DFT results

formula  symmetry  case  expt.  functional  remark  result
ilmenite-type silver bismuthate  -  -  density 8.18 g/cm³ (ilmenite-type, 296 K, from unit cell, neutron powder diffraction), a = 5.641, c = 16.118 Å (neutron powder diffraction)  GGA-PBEsol  -  mass density 8.409 g/cc; avg. NN distance rNN 2.172 Å; unit-cell parameter a 5.703 Å; lattice constant c 15.35 Å; average nearest-neighbor distance at the 3-coordinate Ag site 2.289 Å
W2TiMoSe8  Pmm2  +1% biaxial strain in the (010) plane  -  r2SCAN+D3(BJ)  -  DOS within ~0.4 eV of EF 0.246 states/eV per atom; energy difference ΔE with respect to the unstrained lattice 2.554 meV per atom; average in-plane stress (tensile positive) 2.089 GPa
Ge1 Mg2 N4 Sn1  Pc, no. 7  -  -  mBJ  -  electron effective mass 0.29 m0
germanium monoselenide (GeSe)  -  2D sheet, lattice parameters set to GeS values  -  GGA-PBEsol  -  avg. NN distance rNN 2.521 Å; geometric thickness (center to center of the outermost atoms) 2.700 Å; average nearest-neighbor distance at the 3-coordinate Se site 2.585 Å
sodium lanthanum titanate (NaLaTi₂O₆)  P4/mmm, no. 123  -  -  MACE-MPA-0 (machine-learned potential)  -  incompressibility 189 GPa
R8 elemental silicon  -  uniaxially strained by +1% along [0001]  unstrained Si (diamond, Fd-3m): highest zone-centre phonon 15.56 THz (Raman spectroscopy)  Stillinger-Weber (force field)  without LO-TO splitting  maximum zone-center phonon frequency (no LO-TO splitting) 540 1/cm
Ta1 W1  I4₁/amd, no. 141  -  -  PET-OMat-S (machine-learned potential)  -  V/N 17.1 Å³/atom
Bi1 S3 Sb1  -  2D sheet, +2.4% in-plane biaxial strain  -  BLYP  -  electron affinity (EA) 4.93 eV
Ge1 O6 Sr2 Zr1  Amm2, no. 38  -  -  r2SCAN+rVV10  -  electron effective mass 0.37 m0
Pb2SnTiO6  P4mm  -  -  r²SCAN  doubtful: it includes the strain energy of another functional's geometry  ΔEf -2.12 eV/atom
indium metal (In)  R3̄m, no. 166  -  In (I4/mmm): volume 26.14 Å³/atom (diffraction)  PET-OMat-S (machine-learned potential)  doubtful  V/N 27.5 Å³/atom
Ga2 N6 Sc3 Y1  Pmm2, no. 25  -  -  GGA-PBE  -  harmonic mean of the directional hole effective masses 0.446 m0
dipalladium silicide (Pd₂Si)  Fm3̄m, no. 225  +1.5% (001) biaxial strain  -  PET-OMat-S (machine-learned potential)  -  softest optical mode frequency at q = 0 (negative if unstable) 171.0 1/cm
zinc-blende SiSn  -  -  -  GFN1-xTB (tight binding)  -  V/N 27.4 Å³/atom
Y1 Zn5  P6/mmm, no. 191  -  volume 17.00 Å³/atom (diffraction)  LDA  -  V/N 15.5 Å³/atom
Pb2 S1 Se1  R3̄m, no. 166  +3% (112̄0) biaxial strain  -  GGA-PBEsol  -  softest optical mode frequency at q = 0 (negative if unstable) -31.35 1/cm
Al3 As3 Ga1 Sb1  R3m, no. 160  -  -  r²SCAN  -  electron effective mass 0.10 m0
In2 S1 Se1  P3m1, no. 156  at 3 GPa  -  PBE+D3(BJ)  -  unit-cell parameter a 3.880 Å; lattice constant c 15.69 Å; mass density 5.532 g/cc; avg. NN distance rNN 2.567 Å; shortest S–X distance (X in the first shell) 2.519 Å; distance from S to its farthest first-shell neighbor 2.520 Å
I6 K2 Pb1 Sn1  P4/mmm, no. 123  -  -  GGA-PBE  -  calculated lowest direct band-gap energy E_dir 0.822 eV
GdScO3  P3m1  -  -  GGA-PBE  -  harmonic mean of the directional hole effective masses 0.979 m0; largest local spin magnetic moment μ_spin 6.761 μ_B
As3 Ba4  I4̄3d, no. 220  -4.5% uniaxial deformation along [001], cell otherwise fixed  -  PBE+D4  -  DOS within ~0.4 eV of EF 0.636 states/eV per atom; energy difference ΔE with respect to the unstrained lattice 15.67 meV per atom; uniaxial stress σ (positive in tension) -3.335 GPa
In1 Na3  Fm3̄m, no. 225  lattice parameters set to Na₃Hg values  -  LDA  -  softest optical mode frequency at q = 0 (negative if unstable) 122.1 1/cm
Pb3HfTi2O9  P4mm  -  -  GGA-PBEsol  -  V/N 13.0 Å³/atom
InGaAlP3  Cm  +1.6% biaxial strain in the (100) plane  -  r²SCAN  -  unit-cell parameter a 13.08 Å; b-axis lattice constant 4.020 Å; lattice constant c 5.702 Å; mass density 3.745 g/cc; avg. NN distance rNN 2.401 Å; shortest P–X distance (X in the first shell) 2.368 Å
tetragonal perovskite lead titanium oxide  -  +1.6% (001) biaxial strain  unstrained PbTiO3 (P4mm): volume 12.63 Å³/atom (diffraction)  revTPSS  -  V/N 12.6 Å³/atom
MnRh  Pm-3m  -  -  PET-OMat-S (machine-learned potential)  -  incompressibility 145 GPa
Br6 Cs1 Ge1 Na1  F4̄3m, no. 216  -  -  GGA-PBEsol  -  Hill-averaged shear modulus GH 5.30 GPa; E_Hill 14.09 GPa; elastic stiffness c11 26.68 GPa; elastic stiffness c12 7.34 GPa; elastic stiffness c44 3.46 GPa
Al4Te2SeS  P3m1  at 2 GPa  -  PBE+D3(BJ)  doubtful  average high-frequency dielectric constant 8.341
Al1 Ga1 N3 Sc1  I4mm, no. 107  -1% (001) biaxial strain  -  GGA-PBEsol  doubtful  average high-frequency dielectric constant 10.47; polarization-averaged long-wavelength refractive index 3.235
Hg1 Mg1 Se4 Zn2  Pmm2, no. 25  +1% (001) biaxial strain  -  GGA-PBE  -  V/N 26.3 Å³/atom
Mo1 Se2 Te2 V1  P6̄m2, no. 187  -  -  rev-vdW-DF2  -  mass density 6.838 g/cc; avg. NN distance rNN 2.620 Å; unit-cell parameter a 3.414 Å; lattice constant c 13.47 Å; average nearest-neighbor distance at the 6-coordinate V site 2.675 Å
KMoIn2F6  Fm-3m  -  -  LDA  doubtful: it includes the strain energy of another functional's geometry  ΔEf -2.26 eV/atom